Simulation summary

At the DFT (PBEsol) level, the CdHgTe₂(112̄0) surface (P3m1, #156) (6.9 Å thick) shows an electron affinity of 3.85 eV. At the DFT (PBE) level, the wurtzite aluminium nitride(101̄0) surface (16.2 Å thick) shows an electron affinity of 2.88 eV. When AlN (wurtzite, P63mc) is measured, the electron affinity is 1.9 eV (298 K). According to optB88-vdW, the Cd₄ZnTe₅(112̄0) surface (R3m, #160) (4.5 Å thick) has an electron affinity of 3.37 eV. According to DFT (PBEsol), the (100) surface of NbPO5 (P4/nmm) (6.5 Å film) has an electron affinity of 5.37 eV. According to PBE+D3(BJ), a sheet of Sb2SSeTe (R3m) (2 layers) (remark: doubtful) has an electron affinity of 4.47 eV. According to DFT (PBEsol), the Th₂CeO₆(001) surface (Immm, #71) (5.8 Å thick) has an electron affinity of 2.58 eV. At the LAK level, a film with its surfaces parallel to the (112̄0) planes of MgTe (magnesium telluride) (roughly 9 Å in thickness, outermost Te sites occupied by Se) shows an electron affinity of 2.94 eV. At the DFT (PBEsol) level, the In₄O₃Te₃(010) surface (Cm, #8) (4.2 Å thick) shows an electron affinity of 4.18 eV. According to PBE+D3(BJ), a 2D sheet of InGaSe₂ (P3̄m1, #164) (3-layer stack) (remark: doubtful) has an electron affinity of 4.55 eV. At the hybrid DFT (HSE06) level, the zinc-blende ZnSe(110) surface (6.0 Å thick) shows an electron affinity of 3.39 eV. In the lab, it shows an electron affinity of 4.12 eV ((110) face, photoemission ionisation energy minus band gap). According to DFT (r2SCAN), the Pb₅S₃Se₂(010) surface (Immm, #71) (12.2 Å thick) has an electron affinity of 3.06 eV. According to DFT (PBE), the In₂PSb(112̄0) surface (P3m1, #156) (4.4 Å thick) has an electron affinity of 3.58 eV. At the HSEsol level, the MgSnSSe(112̄0) surface (R3m, #160) (3.9 Å thick) shows an electron affinity of 2.72 eV. According to LAK, the AlB₂N₃(100) surface (Imm2, #44) (4.1 Å thick) has an electron affinity of 3.93 eV. According to HSE06@PBE, a 2D sheet of PbPTe₃ (R3̄, #148) (layer number N = 1) has an electron affinity of 3.80 eV. At the DFT (PBE) level, the Ga₃Al₂P₄As(010) surface (Cm, #8) (7.8 Å thick) shows an electron affinity of 4.11 eV. At the DFT (PBEsol) level, the (010) face of Li₅AlO₄ (pentalithium aluminate) (Pmmn, #59) (9.6 Å thick) shows an electron affinity of 1.65 eV. At the RPBE level, the TiGeO₄(100) surface (Cmmm, #65) (9.6 Å thick) shows an electron affinity of 6.15 eV. According to HSE06@PBE, the Sn₂ZnO₃(100) surface (C2/m, #12) (8.9 Å thick) has an electron affinity of 2.75 eV. At the DFT (PBEsol) level, a (110) film of Si2N2O (about 9 Å thick, with Sb for the outermost N) shows an electron affinity of 4.32 eV. According to DFT (r2SCAN), a sheet of W2Mo3S3Se7 (Cm) (1 layer) (remark: doubtful) has an electron affinity of 4.02 eV. At the rev-vdW-DF2 level, a sheet of WSeTe (P-3m1) (4 layers) shows an electron affinity of 3.67 eV. At the hybrid DFT (HSE06) level, the (110) surface of MgPb4SnS6 (P2/m) (3.6 Å film) shows an electron affinity of 3.33 eV. According to DFT (PBEsol), a 2D sheet of In₃Al₂GaSe₄Te₂ has an electron affinity of 4.02 eV. According to r2SCAN+D3(BJ), a 2D sheet of BiSbSe₂Te (R3m, #160) (2-layer stack) has an electron affinity of 4.70 eV. According to hybrid DFT (HSE06), the (010) surface of In2Ga2AlP5 (Imm2) (6.0 Å film) has an electron affinity of 4.78 eV. At the DFT (LDA) level, the zinc-blende indium monoantimonide(110) surface (11.6 Å thick) shows an electron affinity of 4.10 eV. When it is measured, the electron affinity is 4.59 eV (single crystal, (110) face, photoelectric threshold minus gap). According to DFT (r2SCAN), the Al₂SbP(112̄0) surface (R3m, #160) (4.1 Å thick) has an electron affinity of 3.66 eV. According to DFT (LDA), a 2D sheet of 6H-cadmium diiodide (P3̄m1, #164) (layer number N = 1) has an electron affinity of 4.03 eV. According to DFT (PBE), the Pb₅S₄Te(010) surface (C2/m, #12) (8.6 Å thick) has an electron affinity of 3.43 eV. According to hybrid DFT (HSE06), the Ga₂AlAsSb₂(010) surface (Imm2, #44) (8.5 Å thick) has an electron affinity of 3.78 eV. At the HSE06@PBE level, the (110) face of NaSbO₂ (sodium metaantimonite) (C2/c, #15) (9.2 Å thick) shows an electron affinity of 1.94 eV.